{"formula": "Ca3Sc4O9", "sg": "R3", "xc": "rigid-ion Morse (force field)", "mean atomic volume [Å3/atom]": 13}
{"formula": "LaCuSe2", "sg": "No. 12", "observed": "LaCuSe2 (P21/c): volume = 23.06 Å³/atom (diffraction)", "xc": "PBEsol", "mean atomic volume [Å3/atom]": 25}
{"formula": "Ca3AsIBr2", "sg": "P4/mmm", "xc": "SevenNet-0 (machine-learned potential)", "mean atomic volume [Å3/atom]": 32}
{"formula": "Ag2GeTe2S", "sg": "No. 36", "xc": "vdW-DF2", "mean atomic volume [Å3/atom]": 32}
{"formula": "Sc2Pd2Zn", "sg": "No. 12", "xc": "SOGGA", "mean atomic volume [Å3/atom]": 17}
{"formula": "K2AuAs", "sg": "Cmcm", "xc": "PBEsol", "mean atomic volume [Å3/atom]": 29}
{"formula": "BaIrSnO6", "sg": "No. 149", "xc": "HSE06", "remark": "not the ground state", "mean atomic volume [Å3/atom]": 16}
{"formula": "Ta2NbC3", "sg": "No. 129", "xc": "PBEsol", "mean atomic volume [Å3/atom]": 11}